First-principles data

SrFeRhP2 (I-4m2) / optB88-vdW / DOS within ~0.2 eV of E_F 0.423 states/eV per atom / G_VRH 47.75 GPa / E_VRH 122.5 GPa / C11 205.3 GPa / C12 79.94 GPa / C13 56.11 GPa
TaMoSiC3 (P3m1) / PET-OMat-S (machine-learned potential) / volume per atom 12.6 Å^3/atom
Pb3SnO6 (R-3), uniaxially strained by +2% along [11-20], zero transverse strain / GGA-PBEsol (remark: doubtful) / total (electronic + ionic) dielectric constant 48.0
chalcopyrite MgSiAs2 (I-42d), +3.6% shear strain between [001] and [100] / HSE06 hybrid DFT / theoretical direct band gap 1.739 eV [experimental value: unstrained MgSiAs2 (I-42d): optical gap 1.83 eV (at an unstated temperature)]